DFT results

Calculations on InCd2KSe2S2 [No. 42] with PBEsol yield a V/N of 28.4 Å^3/atom.

Calculations on NaBO2 [Cmc21] (+3% uniaxial strain along [010]) with vdW-DF3-opt2 (remark: doubtful: it relaxed to a cell whose proportions differ from the given one's by over 8%) yield a V/N of 12.7 Å^3/atom. Experimentally, unstrained NaBO2 (R-3c) has a volume of 11.08 Å³/atom (diffraction).

With r2SCAN, we obtain for delta′-dititanium nitride a V/N of 12.6 Å^3/atom. Experiment gives it a volume of 12.58 Å³/atom (diffraction).

With MS2, we obtain for SnGe4 [No. 160] a V/N of 25.3 Å^3/atom.

With r2SCAN, we obtain for Zr4Si2CN [No. 164] (-2.25% (0001) biaxial strain) a V/N of 15.4 Å^3/atom.

Calculations on Al2Ga4As3P3 [No. 156] with r2SCAN yield a V/N of 21.5 Å^3/atom.

With PET-OMAD-S (machine-learned potential), we obtain for Y2ZrP3 [I4/mmm] a V/N of 20.4 Å^3/atom.

With r2SCAN, we obtain for TiCaN2 [No. 129] a V/N of 13.4 Å^3/atom. In experiments on TiCaN2 (Pmmn), the volume is 13.41 Å³/atom (293 K, diffraction).

With r2SCAN, we obtain for KTlCl2 [No. 166] a V/N of 32.2 Å^3/atom.

Calculations on SnGe [No. 166] with PBEsol yield a V/N of 28.8 Å^3/atom.

With N12, we obtain for Zn3HgSe2Te2 [No. 156] (+3% strain applied along the [11-20] axis) a V/N of 27.3 Å^3/atom.

Calculations on Ag5Zr [No. 65] with r2SCAN yield a V/N of 18.2 Å^3/atom.

With MS-PBEl, we obtain for C54-titanium disilicide a V/N of 14.1 Å^3/atom. When it is measured, the volume is 14.14 Å³/atom (diffraction).

Calculations on HfTiWC2 [R3m] with HSEsol yield a V/N of 12.2 Å^3/atom.

With PET-OMat-S+D3(BJ) (machine-learned potential), we obtain for copper metasilicate [No. 51] (-1.5% strain applied along the [010] axis) (remark: not the ground state) a V/N of 11.5 Å^3/atom. When unstrained CuSiO3 (R-3) is measured, the volume is 15.50 Å³/atom (diffraction).

With WC, we obtain for cadmoselite (cadmium selenide) a V/N of 28.1 Å^3/atom. As measured, CdSe (P63mc) has a volume of 28.05 Å³/atom (diffraction).

With PET-MAD-S 1.6 (machine-learned potential), we obtain for HfSi3C4 [No. 115] a V/N of 11.6 Å^3/atom.

Calculations on ScSbGa2O6 [No. 27] with PBEsol yield a V/N of 12.6 Å^3/atom.

Calculations on Rb2Ag2ThO4 [C2/m] with r2SCAN yield a V/N of 19.5 Å^3/atom.

Calculations on silver nitrate [No. 161] with MACE-MPA-0 (machine-learned potential) yield a V/N of 14.4 Å^3/atom. When AgNO3 (Pbca) is measured, the volume is 12.97 Å³/atom (diffraction).

Calculations on Ta2V [P4/nmm] with MS0 yield a V/N of 16.2 Å^3/atom.

With r2SCAN, we obtain for Sc2Pd2PBiO2 [No. 99] a V/N of 17.0 Å^3/atom.

With PBEsol, we obtain for LiSrIrH6 [F-43m] a V/N of 10.5 Å^3/atom.

Calculations on LiGaGe-type lithium zinc antimonide with r2SCAN yield a V/N of 20.2 Å^3/atom.

With MS2, we obtain for full-Heusler Pd2MgSb a V/N of 16.7 Å^3/atom.

With MACE-MPA-0 (machine-learned potential), we obtain for HfCa2OS3 [No. 71] a V/N of 20.8 Å^3/atom.

With r2SCAN, we obtain for GaGe2Sb [No. 122] a V/N of 26.0 Å^3/atom.

Calculations on MgGeO3 [R32] with PET-OMAD-S (machine-learned potential) yield a V/N of 9.7 Å^3/atom. In experiments on MgGeO3 (C2/c), the volume is 10.88 Å³/atom (293 K, diffraction).

With TPSS, we obtain for AlCu2Mn Heusler alloy a V/N of 12.7 Å^3/atom. Experiment gives AlCu2Mn (Fm-3m) a volume of 13.17 Å³/atom (diffraction).

Calculations on GaAlIn2P2Sb2 [No. 6] with B3LYP yield a V/N of 28.3 Å^3/atom.

With PET-OMAD-S (machine-learned potential), we obtain for ZnCaBr2 [No. 166] a V/N of 38.0 Å^3/atom.

With r²SCAN+SOC, we obtain for WSi [No. 129] (+1% strain applied along the [100] axis) a V/N of 14.0 Å^3/atom.